Simulation summary

Crystal, Symmetry, System, lab value, Functional, Remark, Result
zincblende aluminum arsenide, F4̄3m, -, band gap = 2.2 eV (298 K), r²SCAN, -, calculated widest gap in the density of states around E_F 1.857 eV; calculated electronic gap between occupied and empty levels 1.857 eV
HgZn2S2Se, P3m1, -, -, WC, doubtful: it includes the strain energy of another functional's geometry, formation enthalpy -0.52 eV atom⁻¹
Hf2TiN3, P-3m1, -, -, PET-OMAD-S (machine-learned potential), -, average volume per atom 10.7 Å³ per atom
AlCl3, C2/m, "neutral O interstitial, under -1.5% of biaxial strain in the (001) plane, 32-atom cell, Al-rich", -, r2SCAN+D4, doubtful: it includes the strain energy of another functional's geometry, E_form -0.02 eV
ordered Mg₀.₅Zn₀.₅O(112̄0) slab, P6̄m2, 5.3 Å thick layer, -, HSE06@PBE, -, ionization potential (IP) 6.30 eV
ordered BeSe₀.₂₅S₀.₇₅, P4̄3m, -, -, PET-OMAD-S (machine-learned potential), -, "frequency of the highest optical mode at Γ in the computed cell 642.8 1/cm; E_mix (ref. BeSe and BeS, both F4̄3m) 12.22 meV atom⁻¹"
KMgH3, Pm-3m, "Ba substituting for K, 1 in 8", -, GGA-PBEsol, doubtful, substitution energy E_sub -0.03 eV
CoFe, P2₁/m, -, -, AM05, doubtful: it includes the strain energy of another functional's geometry, formation enthalpy 0.02 eV atom⁻¹
ordered Hf₀.₅Ti₀.₅Ge(010) slab, Amm2, 5.7 Å thick layer, -, GGA-PBEsol, -, mean density of states in a window of roughly ±0.2 eV centred on E_F 0.855 states/eV per atom
tetragonal platinum(II) sulfide, -, -, -, r²SCAN, -, elastic stiffness coefficient c44 29.09 GPa; Poisson's ratio (Voigt–Reuss–Hill average) 0.387; aggregate compressional wave velocity V_P 4.364 km s⁻¹; v_t (polycrystal) 1.877 km s⁻¹; θ_D from elastic constants 238.0 K
ZrPI, P3m1, -, -, LDA, -, K_0 34 GPa
Pb₂CdI₆, P3m1, "Ag atom occupying a Pb lattice site (Ag_{Pb}) (site 1 of 2), 1 of 8 replaced", -, LDA, -, total spin magnetic moment of the cell 0.997 Bohr magnetons; maximum atom-resolved spin moment 0.192 Bohr magnetons
GeCrTe₃, R3̄, -, "net moment = 0.6 μB/atom (roughly, at 2 K, by SQUID magnetometry, on a single crystal)", LDA+U, -, magnetic moment 0.60 μ_B/atom
ordered PbS₀.₈Te₀.₂(112̄0) slab, R3̄m, 8.6 Å thick layer, -, GGA-PBE, -, ionization potential (IP) 4.68 eV
ordered Ge₀.₅Si₀.₅O₂(100) slab, Cmmm, 6.1 Å thick layer, -, r²SCAN, -, surface energy σ 1.08 J m⁻²
InGaS2, R3m, -, -, PET-OMat-S+D3(BJ) (machine-learned potential), -, elastic stiffness coefficient c44 9.77 GPa; Poisson's ratio (Voigt–Reuss–Hill average) 0.251
HFeSe2, Pnnm, "(010) surface, 5.9 Å film", -, vdW-DF-C09, -, mean density of states in a window of roughly ±0.2 eV centred on E_F 0.926 states/eV per atom; spin polarization near the Fermi level -56.38 %; maximum atom-resolved spin moment 2.409 Bohr magnetons
PbSn(112̄0) slab, R3̄m, 8.5 Å thick layer, -, GGA-PBEsol, -, surface energy σ 0.42 J m⁻²
β-H₂CdO₂, -, "two-dimensional (2D) nanosheet, 1 layer thick", -, PBEsol+D3(BJ), -, electron effective mass 0.40 m_e
PTaC₂, -, two-dimensional (2D) nanosheet, -, optB88-vdW, doubtful, work function Φ 5.84 eV
ordered In₀.₅Ga₀.₅Sb(112̄0) slab, P3m1, 8.9 Å thick layer, -, SevenNet-0 (machine-learned potential), -, surface energy σ 0.29 J m⁻²
perovskite barium zirconium sulfide(100) slab, -, 10.6 Å thick layer, -, GGA-PBEsol, -, E_vac − E_CBM 4.88 eV
PtNiGe₂, -, "(010) thin film, thickness ≈ 11 Å, indices referred to the ordered cell, Si substituted for the outermost Ge", -, GGA-PBE, -, mean NN distance 2.414 Å; separation of the outermost nuclei along the surface normal 9.855 Å; d_NN between a substituted site and the rest of the film 2.307 Å
cubic magnesium stannide(111) slab, -, 3.9 Å thick layer, -, PET-OMat-S (machine-learned potential), -, surface energy σ 0.47 J m⁻²
ordered AlP₀.₅As₀.₅, P3m1, -, -, PBE0, -, calculated VBM–CBM gap 3.13 eV
ordered ZnS₀.₅Se₀.₅(112̄0) slab, R3m, 5.8 Å thick layer, -, PBE+D3(BJ), -, E_vac − E_CBM 3.60 eV
Sr3MgSe4, Pm-3m, -, -, rev-vdW-DF2, -, harmonic mean of the directional hole effective masses 0.268 m_e
MnP-type palladium monogermanide(010) slab, Pnma, 5.4 Å thick layer, -, GGA-PBE, -, mean density of states in a window of roughly ±0.4 eV centred on E_F 0.447 states/eV per atom
Rb₄PCl(100) slab, Pmn2₁, 5.3 Å thick layer, -, GGA-PBE, doubtful: it includes the strain energy of another functional's geometry, surface energy σ 0.16 J m⁻²
ordered GaAs₀.₅P₀.₅, Cm, -, "GaAs0.5P0.5 (alloy, F-43m): band gap = 2.0 eV (300 K)", GGA-PBEsol, -, calculated VBM–CBM gap 0.94 eV
VNbO4, I41md, "(110) surface, 4.7 Å film", -, r²SCAN, -, ionization potential (IP) 5.63 eV
Ti₅C₂N₃, Immm, -, "TiC0.40N0.60 (rocksalt (B1), Fm-3m): shear modulus = 200 GPa (ceramic, 300 K, surface Brillouin scattering), Young's modulus = 473 GPa (ceramic, 296 K, surface Brillouin scattering)", MACE-MPA-0 (machine-learned potential), -, Voigt–Reuss–Hill shear modulus 200.8 GPa; Hill-averaged Young's modulus 486.3 GPa